DFT results

When AlYO3 (P3m1, no. 156) (+2% biaxial strain parallel to (0001), zero out-of-plane strain) is calculated with HSE06@PBE, the calculated direct gap E_g,dir is 4.421 eV.
When a 2D slab of ScInS3 (using the ScInSe3 cell parameters) is calculated with PBE, the calculated direct gap E_g,dir is 0.952 eV.
We ran LDA on CdBiO2Cl (Cmcm, no. 63) and found that its calculated direct gap E_g,dir is 1.560 eV.
We ran r2SCAN on cadmium metaarsenate (P-31m, no. 162) (+3% biaxial strain parallel to (0001), zero out-of-plane strain) and found that its calculated direct gap E_g,dir is 2.341 eV.
We ran PBE on alpha-lithium oxide (under biaxial strain of +2.4% in the (110) plane) and found that its calculated direct gap E_g,dir is 5.075 eV.
When NaBaZrNbO6 (F-43m, no. 216) is calculated with HSE06, the calculated direct gap E_g,dir is 3.813 eV.
When rhombohedral lanthanum gallate (initial space group R-3c) is calculated with PBE, the calculated direct gap E_g,dir is 3.506 eV. In the lab, LaGaO3 (orthorhombic perovskite, Pnma) shows a band gap of 4.4 eV.
We ran HSEsol on InGaAl3As5 (R3m, no. 160) (under biaxial strain of +1.5% in the (0001) plane) and found that its calculated direct gap E_g,dir is 0.939 eV.
We ran GW (G0W0@PBE) on BTiN2Cl (I-4m2) and found that its calculated direct gap E_g,dir is 2.530 eV.
We ran HSE06@PBE on CsCdClI2 (Pmmm, no. 47) (under biaxial strain of +1% in the (010) plane) and found that its calculated direct gap E_g,dir is 2.620 eV.
When Sr2ZrHfO6 (Amm2, no. 38) is calculated with HSEsol, the calculated direct gap E_g,dir is 5.448 eV.
We ran HSE06+D3(BJ) on θ-alumina (shear strain of +1.12% between the [001] and [010] directions) and found that its calculated direct gap E_g,dir is 6.563 eV. Experiment gives unstrained Al2O3 (sapphire, R-3c) a band gap of 9.0 eV.
We ran PBEsol on CdMg2ZnO4 (Pm) (+1.12% shear strain between [010] and [001]) and found that its calculated direct gap E_g,dir is 1.410 eV.
We ran AM05 on LaYAl2O6 (I-42m) and found that its calculated direct gap E_g,dir is 3.605 eV.
When InGa3Tl2P6 (P-4m2, no. 115) is calculated with PBE0@PBE, the calculated direct gap E_g,dir is 1.763 eV.
We ran PBE on YScGaN3 (P3m1) (on the lattice of YScInN3) and found that its calculated direct gap E_g,dir is 1.728 eV.
We ran LDA on LiYPCl (R3m, no. 160) (under biaxial strain of +2.25% in the (0001) plane) and found that its calculated direct gap E_g,dir is 2.298 eV.
We ran r2SCAN on calcium titanate (R3m, no. 160) and found that its calculated direct gap E_g,dir is 3.424 eV. Experiment gives CaTiO3 (orthorhombic perovskite, Pnma) a smallest direct gap of 3.5 eV (Gamma-Gamma, approximate).
We ran PBEsol on a 2D slab of SnHgSeTe (remark: doubtful: the gap is so narrow that the bands may be crossed or inverted) and found that its calculated direct gap E_g,dir is 0.314 eV.
We ran HSE06@PBE on MoSSe (P-6m2, no. 187) (external pressure of 1 GPa) and found that its calculated direct gap E_g,dir is 1.465 eV.
We ran PBEsol on Pb2ZnSSe2 (Cm) and found that its calculated direct gap E_g,dir is 1.333 eV.
We ran HSE06@PBE on GeBiSb3Te7 (P3m1, no. 156) (remark: doubtful: the step to a band edge, which was taken from another method's bands, may not hold here) and found that its calculated direct gap E_g,dir is 0.354 eV.
We ran PBE on GeS (R3m) (+1% uniaxial strain along [0001]) and found that its calculated direct gap E_g,dir is 0.525 eV. When unstrained GeS (Pnma) is measured, the smallest direct gap is 1.7 eV (single crystal, 20 K, photoreflectance).
When a sheet of In5GaSe6 is calculated with PBE0@PBE, the calculated direct gap E_g,dir is 2.943 eV.